Calculated properties

According to DFT (PBEsol), RbNi4In6 (space group P-6m2) has a V/N of 19 Å3/atom.

At the r2SCAN+D3(BJ) level, Mo4SSe7 (space group P3m1) (+1% biaxial strain in the (0001) plane) shows a V/N of 20 Å3/atom.

As measured, unstrained Ni2B (I4/mcm) has a volume of 8.82 Å³/atom (diffraction). At the PET-OMAD-S (machine-learned potential) level, dinickel boride (space group I4/mcm) (-2% biaxial strain in the (100) plane) shows a V/N of 8 Å3/atom.

When unstrained GeBi2Te4 (R-3m) is measured, the volume is 29.61 Å³/atom (diffraction). According to optB88-vdW, GeBi2Te4 (space group R-3m) (-3% biaxial strain in the (0001) plane) has a V/N of 33 Å3/atom.